Calculated properties

According to r2SCAN meta-GGA, half-Heusler BiPtLu (F4̄3m, No. 216) has a volume of 24.2 Å³/atom.
At the BLYP level, Al (Fm-3m) shows a volume of 17.4 Å³/atom. In experiments on it, the volume is 16.41 Å³/atom (diffraction).
At the BLYP level, ErSi (Cmcm) shows a volume of 21.9 Å³/atom. As measured, it has a volume of 20.52 Å³/atom (diffraction).
According to rVV10, rutile iridium(IV) oxide has a volume of 11.1 Å³/atom. Experiment gives it a volume of 10.68 Å³/atom (diffraction).
At the LAK level, monoclinic erbium trichloride (C2/m, No. 12) shows a volume of 29.9 Å³/atom.
At the PBE0 level, galena (PbS) (Fm-3m) shows a volume of 26.6 Å³/atom. Experimentally, PbS (Fm-3m) has a volume of 26.15 Å³/atom (diffraction).
According to DFT (PBE), tetragonal Zr₂Ba₃S₇ (P4₂/mnm, No. 136) has a volume of 27.1 Å³/atom. In the lab, it shows a volume of 26.32 Å³/atom (153 K, diffraction).
According to HSEsol, zircon-type holmium vanadate has a volume of 12.8 Å³/atom. When it is measured, the volume is 12.98 Å³/atom (diffraction).
According to AM05, hexagonal sodium β-alumina (P6₃/mmc, No. 194) has a volume of 10.7 Å³/atom. When it is measured, the volume is 10.53 Å³/atom (diffraction).
According to r2SCAN-L, rhombohedral chromic fluoride (R3̄c, No. 167) has a volume of 11.8 Å³/atom.
According to OFR2, Yb2CdS4 (Fd-3m) has a volume of 24.0 Å³/atom. In the lab, it shows a volume of 24.24 Å³/atom (diffraction).
According to r2SCAN0, A15 V3Si (Pm-3n) has a volume of 12.5 Å³/atom. When it is measured, the volume is 13.24 Å³/atom (diffraction).
At the revPBE+D3 level, Bi2Fe4O9 (Pbam) (remark: D3 may have made this false) shows a volume of 13.6 Å³/atom. Experiment gives it a volume of 13.34 Å³/atom (diffraction).
According to DFT (PBE), CdI2-type cobaltous iodide has a volume of 32.1 Å³/atom.
At the MS2 level, rhombohedral trinickel tellurate (R3, No. 146) shows a volume of 10.3 Å³/atom. When it is measured, the volume is 10.34 Å³/atom (diffraction).
At the MS2 level, monoclinic Pb₃BiP₃O₁₂ (Cc, No. 9) shows a volume of 14.7 Å³/atom.
At the B3LYP level, tetragonal AgHf (P4/nmm, No. 129) shows a volume of 20.3 Å³/atom.
At the vdW-DF-cx level, CsCl-type FeTi shows a volume of 12.4 Å³/atom. When FeTi (Pm-3m) is measured, the volume is 13.18 Å³/atom (diffraction).
According to r2SCAN meta-GGA, Na2O (Fm-3m) has a volume of 13.7 Å³/atom. Experimentally, it has a volume of 14.25 Å³/atom (diffraction).
According to DFT-LDA, C15 ytterbium dialuminide has a volume of 19.0 Å³/atom.
At the optB86b-vdW level, orthorhombic PtCe (Cmcm, No. 63) shows a volume of 23.1 Å³/atom. Experimentally, it has a volume of 23.78 Å³/atom (diffraction).
According to vdW-DF3-opt2, monoclinic nickel diphosphide has a volume of 14.6 Å³/atom. In the lab, NiP2 (C2/c) shows a volume of 14.50 Å³/atom (diffraction).
At the vdW-DF2 level, Li2In2SiSe6 (Cc) shows a volume of 28.1 Å³/atom. In the lab, it shows a volume of 25.07 Å³/atom (296 K, diffraction).
At the PBE+D3 level, YNiSb (F-43m) shows a volume of 20.7 Å³/atom. Experimentally, YNiSb (F-43m) has a volume of 20.96 Å³/atom (diffraction).